crystal; space group; system; functional; result; observed
CdSe3Zn2; #9; P incorporated on the Se sublattice (site 3 of 3), 1-in-18 replacement; PET-OMAD-S (machine-learned potential); energy of substitution 1.57 eV; -
BiCsMg; #129; -; r2SCAN; Debye temperature derived from elastic moduli 140.9 K; -
SSe5Zn6; #25; Fe incorporated on the Zn sublattice (site 3 of 4), 1-in-24 replacement; r2SCAN+rVV10; "net magnetic moment of the simulation cell (spin only) 4 μ_B; max. atomic spin moment ms 3.429 μ_B"; -
CoRu5Sc6; #71; (001) surface plane, 13.4-Å-thick slab; PBEsol; calculated bandgap energy 0.00 eV; -
CPRu2Y; #63; (100) surface plane, 7.5-Å-thick slab; SOGGA; calculated bandgap energy 0.00 eV; -
Cu2Y3; #65; (110) surface plane, 12.7-Å-thick slab; MACE-MPA-0 (machine-learned potential); γ_surf 1.01 J/m2; -
Al3In5P7Sb; #6; neutral antisite In on the P sublattice (site 7 of 7), supercell size: 32 atoms; HSE06; calculated energy of the lowest unoccupied state relative to the highest occupied state 0.000 eV; -
pyrite-type O2Zn; -; Mg incorporated on the Zn sublattice, doped with 25% magnesium; GW (G0W0 from r2SCAN); "calculated widest band gap in the vicinity of the Fermi level 5.649 eV; calculated energy of the lowest unoccupied state relative to the highest occupied state 5.649 eV"; O2Zn (Pa-3): band gap = 4.6 eV (nanostructure, optical absorption)